DFT results

formula & symmetry & system & measured & functional & remark & result \\
\hline
KNa$_2$RbSSe & Imm2 & - & - & ωB97X & doubtful: it includes the strain energy of another functional's geometry & enthalpy of mixing ΔH$_{mix}$ from the P4mm end members RbKNa$_2$Se$_2$ and RbKNa$_2$S$_2$ 4.603 meV atom⁻¹ \\
MgOF & C2/m & - & - & HSE06 & - & calculated smallest direct gap 6.391 eV \\
Ac$_2$Br$_2$SSe & P$\bar{4}$m2 & +1.5% biaxial strain parallel to (001) & - & PBEsol+SOC & - & strain energy E$_s$ 4.382 meV atom⁻¹; half-trace of the in-plane stress tensor (compression negative) 1.505 GPa \\
Se$_2$Te$_2$VW & P$\bar{6}$m2 & - & - & r2SCAN+rVV10 & - & total magnetic moment per atom 0.17 Bohr magnetons per atom \\
GaSnSb & P-3m1 & +1.5% uniaxial strain along [1-100] & - & MACE-MPA-0 (machine-learned potential) & - & strain energy E$_s$ 0.950 meV atom⁻¹; applied uniaxial stress (σ > 0 for tension) 0.630 GPa \\
Al$_2$ScSn & P4/mmm & - & - & HSE06 & - & calculated electronic band gap 0.00 eV \\
AlCaGePd & R3m & - & - & PBEsol & - & electronic DOS in a window of about ±0.2 eV centered on the Fermi energy 0.528 states/eV per atom; ⟨v$_F$⟩ 5.000 10⁵ m/s; isotropic shear modulus μ (Hill approximation) 35.02 GPa; Young's modulus (Voigt–Reuss–Hill average) 89.86 GPa; single-crystal elastic constant C11 150.2 GPa; single-crystal elastic constant C12 71.31 GPa \\
CoO$_8$S$_2$Sr & C2/m & - & - & r2SCAN & - & average volume per atom 13.0 Å³/atom \\
CdB2PbO6 & R-3 & - & - & r2SCAN & - & average volume per atom 11.3 Å³/atom \\
Sc$_2$Te & P6$_3$mc & - & - & TASK & - & electronic DOS in a window of about ±0.2 eV centered on the Fermi energy 1.185 states/eV per atom \\
Ge$_3$Hf$_4$Si & Pm & - & - & PBEsol & - & incompressibility 145 GPa \\
VReS3Te & P3m1 & - & - & rVV10 & without LO-TO splitting & highest Γ-point phonon frequency 387 cm-1 \\
HfS$_2$SnTe$_2$ & P3m1 & - & - & r2SCAN+rVV10 & - & unit cell dimension a 3.835 Å; unit cell dimension c 12.93 Å; mass per unit volume 6.215 g/cm^3; average nearest-neighbor distance 2.691 Å \\
In$_4$Sc$_3$Si$_2$ & P$\bar{6}$2m & - & - & r2SCAN & - & mass per unit volume 5.688 g/cm^3; average nearest-neighbor distance 2.769 Å; unit cell dimension a 7.364 Å; unit cell dimension c 4.043 Å; average In-site bond length (first coordination sphere) 3.099 Å \\
Nb$_3$TaTi$_2$ & P3m1 & - & - & r2SCAN & - & c-axis resistivity scaling figure of merit (ρ$_{0λ}$) 6.745 10⁻¹⁶ Ω m² \\
Ca$_3$S$_2$SrTe$_2$ & Cmmm & - & - & PBEsol & - & incompressibility 46 GPa \\
BLiO$_4$Si & I$\bar{4}$ & - & a = 4.399, c = 6.837 Å & HSE06 & - & unit cell dimension a 4.397 Å; unit cell dimension c 6.842 Å; mass per unit volume 2.757 g/cm^3; average nearest-neighbor distance 1.570 Å \\
La$_3$P$_2$Te & Immm & - & - & LDA (VWN) & - & electronic DOS in a window of about ±0.2 eV centered on the Fermi energy 0.349 states/eV per atom \\
antiperovskite InLa$_3$O & Pm$\bar{3}$m & - & - & SevenNet-l3i5 (machine-learned potential) & - & v$_L$ (polycrystal) 3.583 km/s; transverse acoustic velocity v$_T$ in polycrystalline form 1.613 km/s; Debye temperature derived from elastic moduli 181.0 K \\
P$_4$Pb$_4$Ru & P1 & - & - & r2SCAN & - & formation energy from the elements 0.02 eV per atom \\
Ni$_2$O$_4$Pb & Fd$\bar{3}$m & - & - & HISS & - & maximum spin magnetic moment on a single atom 1.763 μB \\
Fr5HCl4 & I4/m & - & - & r2SCAN & - & formation energy from the elements -1.77 eV per atom \\
Be$_5$STe$_4$ & Imm2 & - & - & r2SCAN & - & electron effective mass m* 0.39 mₑ \\
HIOSr & P6$_3$mc & - & - & HLE17 & - & calculated smallest direct gap 4.939 eV \\
CSi$_3$ & P3m1 & P = 15 GPa & - & HISS & - & electronic DOS in a window of about ±0.2 eV centered on the Fermi energy 0.214 states/eV per atom; ⟨v$_F$⟩ 7.124 10⁵ m/s \\
B$_2$GaN$_3$ & P3m1 & - & - & PBEsol & without LO-TO splitting & highest Γ-point phonon frequency 1178 cm-1 \\
BiBr$_4$Lu$_3$O$_4$ & I4mm & - & - & HSE06+D3(BJ) & - & electron effective mass m* 0.45 mₑ \\
CN$_2$Zn & R$\bar{3}$m & - & CN2Zn (I-42d): band gap = 4.32 eV (indirect gap) & LDA & - & calculated electronic band gap 1.98 eV \\
ZnZrNi2 & P4/mmm & - & - & r2SCAN & - & mass per unit volume 8.122 g/cm^3; average nearest-neighbor distance 2.588 Å; unit cell dimension a 3.085 Å; unit cell dimension c 5.887 Å; ⟨d$_{NN}$⟩ (Zn site, 14-fold coordination) 2.754 Å \\
AgNi2Si & I4/mcm & - & - & HSE06 & doubtful: it includes the strain energy of another functional's geometry & formation energy from the elements -0.08 eV per atom \\
TlI & Fm-3m & on the lattice of TlAt & unstrained TlI (CsCl type, Pm-3m): zone-centre TO phonon = 52 cm⁻¹ & PBEsol & without LO-TO splitting & highest Γ-point phonon frequency 46 cm-1 \\
GeNiPd & P4/nmm & - & - & PBEsol & - & electronic DOS in a window of about ±0.2 eV centered on the Fermi energy 0.167 states/eV per atom; intraband plasma frequency ω$_p$ (isotropic average) 3.337 eV; ω$_p$ (basal plane) 3.393 eV; c-axis Drude plasma frequency 3.224 eV; (ρλ)_avg over directions 27.65 10⁻¹⁶ Ω m²; product of resistivity and electron mean free path in the ab plane 25.87 10⁻¹⁶ Ω m² \\